With PET-MAD-S 1.6 (machine-learned potential), we obtain for TaNbCN (P3m1) (-1.2% equibiaxial strain in (0001)) a volume of 10.7 Å³/atom.
With PBE+U, we obtain for Cs6MnFeO5 (Cm) a net magnetic moment of 0.08 μB/atom.
Calculations on WMo7N8 (Cm) with r²SCAN yield a density of states within about 0.4 eV of the Fermi level of 0.355 states/eV per atom.
Calculations on Hg5S2Se2Te (I-4m2) with PBE+D3(BJ) yield a calculated band gap of 0.00 eV.
With WC, we obtain for WO3 (P4/nmm) (+0.8% biaxial strain in the (001) plane) (remark: without LO-TO splitting) a highest zone-center phonon frequency of 1013 cm-1.
With r²SCAN, we obtain for beta-trilithium phosphate (Pmn21) a mean electron effective mass of 0.61 m_e.
Calculations on hexagonal La2O3 (P-3m1) (+1.5% biaxial strain in the (0001) plane) with PBEsol (remark: without LO-TO splitting) yield a highest zone-center phonon frequency of 436 cm-1. In the lab, unstrained La2O3 (P-3m1) shows a highest zone-centre phonon of 408 cm⁻¹ (single crystal, Raman spectroscopy).
With PBEsol, we obtain for NaFeAs (P4/nmm) (+2.4% biaxial strain in the (001) plane) a strain normal to the (001) plane of -2.500 %.